{"compound": "Mn2ZnGa", "space_group": "P4/mmm, tetragonal", "method": "revTPSS", "volume [Å3/atom]": 12.8}
{"compound": "rock-salt CeN", "method": "r2SCAN meta-GGA", "volume [Å3/atom]": 16.4, "lab value": "volume = 15.73 Å³/atom (diffraction)"}
{"compound": "BaBeSiO4", "space_group": "Cm, monoclinic", "method": "r2SCAN meta-GGA", "volume [Å3/atom]": 13.7}
{"compound": "TlAuS2", "space_group": "P4/mbm, tetragonal", "method": "HSE06 hybrid DFT", "volume [Å3/atom]": 25.9}
{"compound": "GaCr5Se8", "space_group": "F-43m, cubic", "method": "r2SCAN meta-GGA", "volume [Å3/atom]": 21.3}
{"compound": "MnV2O5", "space_group": "Cmcm, orthorhombic", "method": "HSE06 hybrid DFT", "volume [Å3/atom]": 13.2}
{"compound": "Mg2NiH4", "space_group": "C2/c, monoclinic", "method": "r2SCAN meta-GGA", "volume [Å3/atom]": 9.5, "lab value": "Mg2NiH4 (C2/m): volume = 9.81 Å³/atom (diffraction)"}
{"compound": "β-MgMoO4", "method": "r2SCAN meta-GGA", "volume [Å3/atom]": 13.4, "lab value": "volume = 13.23 Å³/atom (293 K, diffraction)"}
{"compound": "SiAsS", "space_group": "P-1, triclinic", "method": "r2SCAN+rVV10", "volume [Å3/atom]": 23.2}
{"compound": "Mn4Al5", "space_group": "P-3m1, trigonal", "system": "treated as non-magnetic", "method": "r2SCAN meta-GGA", "volume [Å3/atom]": 12.4}
{"compound": "tetragonal BaMoO4", "method": "r2SCAN meta-GGA", "volume [Å3/atom]": 16.8, "lab value": "volume = 16.67 Å³/atom (298 K, diffraction)"}
{"compound": "Na3(BH4)2", "space_group": "R-3m", "method": "r2SCAN meta-GGA", "volume [Å3/atom]": 12.1}